First-principles data

beta-lithium gallate was studied in r2SCAN0, where its high-frequency dielectric constant equals 2.88. Experiment gives it an electronic permittivity of 3.03 (along a, by spectroscopic ellipsometry). chalcostibite CuSbS2 [Pnma] (on the r2SCAN+D4 structure) was studied in r2SCAN meta-GGA, where its high-frequency dielectric constant equals 12.2. Within HSE06 hybrid DFT, scheelite calcium tungstate is found to have a high-frequency dielectric constant of 3.39. Experiment gives CaWO4 (I41/a) an electronic permittivity of 3.4 (in the basal plane). chloropyromorphite (lead chlorophosphate) was studied in DFT (PBE), where its high-frequency dielectric constant equals 4.28. Within r2SCANh, Bi₄O₃(BO₃)₂ [P2₁/c, #14] is found to have a high-frequency dielectric constant of 4.75. Ba3MgTa2O9 [P-3m1] was studied in revPBE, where its high-frequency dielectric constant equals 4.51. chlorargyrite (silver chloride) was studied in PBE+D3, where its high-frequency dielectric constant equals 5.16. When it is measured, the electronic permittivity is 3.9. Within r2SCAN0, zinc-blende copper(I) iodide is found to have a high-frequency dielectric constant of 4.69. Experiment gives it an electronic permittivity of 4.84.